Simulation summary

With GGA-PBEsol, we obtain for S substituting for N (S_N) in ScInN2 (R-3m) (on 1 of 14 sublattice sites) a calculated widest gap in the density of states around EF of 1.834 eV and a calculated energy gap between occupied and unoccupied states of 0.000 eV.
Calculations on In4PSb3 (Amm2) with WC yield a V/N of 32.7 Å^3/atom.
With GGA-PBE, we obtain for a (111)-oriented vacancy-ordered double perovskite Cs2SnI6 surface (6.7 Å thin film) a valence band maximum below the vacuum level of 5.45 eV. Experiment gives Cs2SnI6 (Fm-3m) an ionisation energy of 5.94 eV (powder, 300 K, UPS).
Calculations on SnGe5Se6 (Pm) with GGA-PBEsol yield a calculated energy gap between occupied and unoccupied states of 0.104 eV.
With GGA-PBEsol, we obtain for a (010)-oriented orthorhombic PdSi surface (3.5 Å thin film) a surface formation energy of 1.56 J m⁻².
With r²SCAN, we obtain for VO2(B) a density of electronic states g(E) within roughly 0.4 eV on either side of the Fermi level of 0.351 states/eV per atom, a spin polarization around the Fermi energy of 99.98 % and a largest atomic spin magnetic moment of 0.950 μ_B.
With GGA-PBEsol, we obtain for a (111) film of RuGe2 (about 14 Å thick, with Si for the outermost Ge) a density of electronic states g(E) within roughly 0.2 eV on either side of the Fermi level of 0.682 states/eV per atom.
Calculations on a neutral missing Se atom (v_Se) (next to 3 Cr and 1 In) in AgInCr4Se8 (F-43m) (simulation box of 28 atoms) with GGA-PBEsol (remark: doubtful) yield a density of electronic states g(E) within roughly 0.4 eV on either side of the Fermi level of 0.170 states/eV per atom and a spin polarization around the Fermi energy of 74.94 %.
Calculations on L11 NiCu with optB86b-vdW yield a density of electronic states g(E) within roughly 0.2 eV on either side of the Fermi level of 0.879 states/eV per atom, a mean magnitude of the group velocity on the Fermi surface of 3.425 10⁵ m/s, a spin polarization around the Fermi energy of -18.00 % and a largest atomic spin magnetic moment of 0.136 μ_B.
With GGA-PBE, we obtain for a 2D form of In4Ga4SeS3Te4 an E_form of -0.45 eV per atom.
Calculations on a neutral missing Y atom (v_Y) in Y3SiF5 (P-62m) (simulation box of 27 atoms) with LDA yield a largest atomic spin magnetic moment of 0.246 μ_B.
Calculations on a neutral missing O atom (v_O) (site 2 of 3) in MgSn5O6 (Cm) (36-atom host supercell, chemical potentials taken from the elemental phases) with PBE+D3(BJ) yield a defect formation enthalpy ΔHf of 4.26 eV.
Calculations on S substituting for I (S_I) in Cs3RbBr2I2 (R-3m) (on 1 of 8 sublattice sites) with GGA-PBEsol (remark: doubtful) yield a largest atomic spin magnetic moment of 0.824 μ_B.
Calculations on a (11-20)-oriented Rb4IrAuC4 surface (P-3m1) (8.3 Å thin film) with GGA-PBE yield an electron affinity χ of 1.96 eV.
Calculations on a (11-20)-oriented K2ClBr surface (R-3m) (4.5 Å thin film) with GGA-PBE yield a valence band maximum below the vacuum level of 5.87 eV.
With GGA-PBE, we obtain for Bi substituting for Si (Bi_Si) in α-cristobalite SiO2 (on 1 of 8 sublattice sites) a total magnetization of the cell of 1 μ_B and a largest atomic spin magnetic moment of 0.285 μ_B.
Calculations on Pb substituting for In (Pb_In) (next to 1 In and 3 Se) in a sheet of In3GaSe3S (8.33% Pb doping) with GGA-PBE yield a distance between the outermost atomic planes of 5.516 angstrom, an average distance from the impurity site to the 4 nearest atoms of 2.888 angstrom and a per-atom area change ΔA/A0 of 1.530 %.
With GGA-PBE, we obtain for a 2D form of PbMnCl2I2 (P2/m) (number of layers: 1) a largest atomic spin magnetic moment of 4.382 μ_B.
Calculations on the (110) surface of PbCl2 (Fm-3m) (12.2 Å film) with GGA-PBEsol yield a calculated E_gap of 3.14 eV. Measurements on PbCl2 (Pnma) find a band gap of 4.86 eV (probably a direct gap, at an unstated temperature, from optical spectra, on microcrystals embedded in NaCl).
Calculations on Hg substituting for In in CuPt-ordered InGaAs2 (R3m) (1 in 7) with optB88-vdW (remark: doubtful: it includes the strain energy of another functional's geometry) yield a substitutional energy of 1.29 eV.
Calculations on HfSn3O8 (C2) with GGA-PBE yield a mean Sn–neighbor distance (4 nearest neighbors) of 1.963 angstrom.
Calculations on a 2D form of Mo3ReS8 (Pm) (number of layers: 1) with PBE+D3(BJ) yield a density of electronic states g(E) within roughly 0.2 eV on either side of the Fermi level of 0.435 states/eV per atom.
Calculations on a (11-20)-oriented Al2CS surface (R-3m) (6.4 Å thin film) with GGA-PBE yield an electron affinity χ of 4.24 eV.
Calculations on a (100)-oriented HfO2 surface (P42/nmc) (3.5 Å thin film) with PBE0@PBE yield a valence band maximum below the vacuum level of 7.52 eV.